Computed values

Experimentally, BN (P63/mmc) has a = 2.504, c = 6.661 Å (hexagonal (h-BN)). rVV10 predicts that h-BN (remark: doubtful) has a cell parameter along the c axis of 6.638 angstrom.

PBE predicts that Ga5As4Sb (R3m, rhombohedral) (-3% biaxial strain parallel to (10-10)) has a cell parameter along the c axis of 49.13 angstrom, a mass density of 5.338 g/cm3, an average nearest-neighbor distance ⟨d_NN⟩ of 2.458 angstrom, a smallest first-neighbour distance of arsenic of 2.430 angstrom, a maximum distance from As to its first-shell neighbors of 2.513 angstrom and a strain perpendicular to the (10-10) plane of 1.915 %.

PBE gives Hf2ZrTiO8 (P-42m, tetragonal) (uniaxial strain ∥ [100]: +1.6%) a cell parameter along the c axis of 5.069 angstrom, a mass density of 7.838 g/cm3, an average nearest-neighbor distance ⟨d_NN⟩ of 2.001 angstrom, a smallest first-neighbour distance of zirconium of 2.104 angstrom, a maximum distance from Zr to its first-shell neighbors of 2.366 angstrom and a mean transverse normal strain of -0.461 %.

In the lab, unstrained AgGaSe2 (I-42d) shows a = 5.97, c = 10.87 Å (experiment). In the lab, unstrained AgGaSe2 (chalcopyrite, I-42d) shows a density of 5.84 g/cm³ (X-ray). PBEsol predicts that chalcopyrite AgGaSe2 (I-42d) (+1.6% uniaxial strain along [100]) has a cell parameter along the c axis of 11.07 angstrom, a mass density of 5.682 g/cm3, an average nearest-neighbor distance ⟨d_NN⟩ of 2.479 angstrom, a smallest first-neighbour distance of gallium of 2.437 angstrom, a maximum distance from Ga to its first-shell neighbors of 2.439 angstrom and a mean transverse normal strain of -0.678 %.

PBEsol predicts that RbLaSn2O6 (P4/mmm) (+1.5% biaxial strain in the (100) plane) has a cell parameter along the c axis of 8.310 angstrom, a mass density of 6.688 g/cm3, an average nearest-neighbor distance ⟨d_NN⟩ of 2.208 angstrom, a smallest first-neighbour distance of rubidium of 2.887 angstrom, a maximum distance from Rb to its first-shell neighbors of 3.155 angstrom and a strain perpendicular to the (100) plane of -0.865 %.

PBE gives LiCdC12 (P6/mmm, hexagonal) (remark: doubtful) a cell parameter along the c axis of 12.27 angstrom and a mean distance d_avg of the 18 nearest atoms from the Cd site of 4.410 angstrom.

PBE+D3(BJ) gives MoSSe (P-6m2, hexagonal) (uniaxial strain ∥ [11-20]: -1.5%) a cell parameter along the c axis of 12.41 angstrom, a mass density of 6.284 g/cm3, an average nearest-neighbor distance ⟨d_NN⟩ of 2.456 angstrom, a smallest first-neighbour distance of sulfur of 2.405 angstrom, a maximum distance from S to its first-shell neighbors of 2.417 angstrom and a mean transverse normal strain of 0.268 %.

PBEsol gives Pb2GeSe3 (P-3m1, trigonal) (-0.5% biaxial strain parallel to (10-10)) a cell parameter along the c axis of 10.27 angstrom, a mass density of 7.787 g/cm3, an average nearest-neighbor distance ⟨d_NN⟩ of 2.919 angstrom, a smallest first-neighbour distance of germanium of 2.821 angstrom, a maximum distance from Ge to its first-shell neighbors of 2.830 angstrom and a strain perpendicular to the (10-10) plane of 0.446 %.

PBE predicts that Mg2SnGeO6 (R3, rhombohedral) (+1% biaxial strain parallel to (11-20)) has a cell parameter along the c axis of 13.94 angstrom, a mass density of 5.150 g/cm3, an average nearest-neighbor distance ⟨d_NN⟩ of 1.981 angstrom, a smallest first-neighbour distance of oxygen of 1.899 angstrom, a maximum distance from O to its first-shell neighbors of 2.202 angstrom and a strain perpendicular to the (11-20) plane of -0.691 %.

As measured, unstrained NiAl (Pm-3m) has a density of 5.86 g/cm³. PBEsol predicts that NiAl (R-3m, rhombohedral) (uniaxial strain ∥ [1-100]: -0.8%) has a cell parameter along the c axis of 11.59 angstrom, a mass density of 5.848 g/cm3, an average nearest-neighbor distance ⟨d_NN⟩ of 2.480 angstrom, a smallest first-neighbour distance of aluminum of 2.480 angstrom, a maximum distance from Al to its first-shell neighbors of 2.713 angstrom and a mean transverse normal strain of 0.272 %.

Experiment gives WO3 (monoclinic, P21/c) a = 7.297, b = 7.528, c = 7.68 Å (powder, P21/n setting, XRD Rietveld refinement, on the paper's own axes). Experiment gives unstrained WO3 (P21/c) a density of 7.16 g/cm³ (specific gravity). PBEsol predicts that monoclinic WO3 (P21/c) (+2.4% biaxial strain in the (100) plane) has a cell parameter along the c axis of 7.881 angstrom, a mass density of 6.778 g/cm3, an average nearest-neighbor distance ⟨d_NN⟩ of 1.817 angstrom and a smallest first-neighbour distance of oxygen of 1.777 angstrom.

PBEsol predicts that PbSnTe2 (P4/mmm, tetragonal) (uniaxial strain ∥ [100]: +0.75%) has a cell parameter along the c axis of 6.370 angstrom, a mass density of 7.444 g/cm3, an average nearest-neighbor distance ⟨d_NN⟩ of 3.185 angstrom, a smallest first-neighbour distance of tin of 3.185 angstrom, a maximum distance from Sn to its first-shell neighbors of 3.190 angstrom and a mean transverse normal strain of -0.230 %.

PBE predicts that W3MoO12 (P4, tetragonal) (remark: doubtful) has a cell parameter along the c axis of 8.122 angstrom.

Experimentally, unstrained LaRh3 (R-3m) has a = 5.326, c = 26.46 Å (diffraction). PBEsol gives LaRh3 (R-3m, rhombohedral) (uniaxial strain ∥ [11-20]: -2%) a cell parameter along the c axis of 26.38 angstrom, a mass density of 10.61 g/cm3, an average nearest-neighbor distance ⟨d_NN⟩ of 2.704 angstrom, a smallest first-neighbour distance of rhodium of 2.582 angstrom, a maximum distance from Rh to its first-shell neighbors of 2.756 angstrom and a mean transverse normal strain of 0.764 %.

In the lab, unstrained BaAu5 (P6/mmm) shows a = 5.69, c = 4.542 Å (diffraction). r2SCAN predicts that BaAu5 (P6/mmm) (+3% uniaxial strain along [1-100]) (remark: doubtful) has a cell parameter along the c axis of 4.508 angstrom.

As measured, unstrained Cu2CdGeTe4 (tetragonal, I-42m) has a density of 6.05 g/cm³. PBE gives Cu2CdGeTe4 (I-4) (-0.75% biaxial strain in the (110) plane) a cell parameter along the c axis of 12.31 angstrom, a mass density of 5.809 g/cm3, an average nearest-neighbor distance ⟨d_NN⟩ of 2.623 angstrom, a smallest first-neighbour distance of germanium of 2.686 angstrom, a maximum distance from Ge to its first-shell neighbors of 2.695 angstrom and a strain perpendicular to the (110) plane of 0.647 %.

PBE predicts that ZrSi5N8 (I-4, tetragonal) (uniaxial strain ∥ [100]: +0.8%) has a cell parameter along the c axis of 6.657 angstrom, a mass density of 3.813 g/cm3, an average nearest-neighbor distance ⟨d_NN⟩ of 1.766 angstrom, a smallest first-neighbour distance of nitrogen of 1.710 angstrom, a maximum distance from N to its first-shell neighbors of 1.827 angstrom and a mean transverse normal strain of -0.549 %.

r2SCAN predicts that AuGaNBr (R3m, rhombohedral) (remark: doubtful: two programs disagree under PBEsol) has a cell parameter along the c axis of 23.23 angstrom.

PBE+D3(BJ) gives CuZnS2 (P-6m2, hexagonal) (remark: doubtful) a cell parameter along the c axis of 17.65 angstrom.

r2SCAN gives Ge13Si (R3m, rhombohedral) (+1.5% biaxial strain parallel to (10-10)) a cell parameter along the c axis of 69.56 angstrom, a mass density of 4.983 g/cm3, an average nearest-neighbor distance ⟨d_NN⟩ of 2.452 angstrom, a smallest first-neighbour distance of silicon of 2.428 angstrom, a maximum distance from Si to its first-shell neighbors of 2.455 angstrom and a strain perpendicular to the (10-10) plane of -0.606 %.

r2SCAN predicts that Cd2ZnS3 (I-4m2, tetragonal) (uniaxial strain ∥ [100]: +2%) has a cell parameter along the c axis of 17.10 angstrom, a mass density of 4.553 g/cm3, an average nearest-neighbor distance ⟨d_NN⟩ of 2.453 angstrom, a smallest first-neighbour distance of cadmium of 2.536 angstrom, a maximum distance from Cd to its first-shell neighbors of 2.541 angstrom and a mean transverse normal strain of -0.677 %.

LDA gives TiTaCo6 (P4/mmm, tetragonal) (uniaxial strain ∥ [100]: +1.2%) a cell parameter along the c axis of 7.002 angstrom, a mass density of 11.00 g/cm3, an average nearest-neighbor distance ⟨d_NN⟩ of 2.468 angstrom, a smallest first-neighbour distance of titanium of 2.455 angstrom, a maximum distance from Ti to its first-shell neighbors of 2.506 angstrom and a mean transverse normal strain of -0.418 %.

In experiments on unstrained KLiSe (P4/nmm), a = 4.517, c = 7.241 Å (Guinier X-ray powder diffraction). PBEsol predicts that KLiSe (P4/nmm, tetragonal) (uniaxial strain ∥ [100]: -0.8%) has a cell parameter along the c axis of 7.211 angstrom, a mass density of 2.919 g/cm3, an average nearest-neighbor distance ⟨d_NN⟩ of 2.842 angstrom, a smallest first-neighbour distance of lithium of 2.613 angstrom, a maximum distance from Li to its first-shell neighbors of 2.630 angstrom and a mean transverse normal strain of 0.192 %.

PBEsol predicts that YGe2NbO8 (I-4, tetragonal) (uniaxial strain ∥ [100]: -1%) has a cell parameter along the c axis of 10.71 angstrom, a mass density of 6.003 g/cm3, an average nearest-neighbor distance ⟨d_NN⟩ of 1.838 angstrom, a smallest first-neighbour distance of oxygen of 1.773 angstrom, a maximum distance from O to its first-shell neighbors of 1.788 angstrom and a mean transverse normal strain of 0.345 %.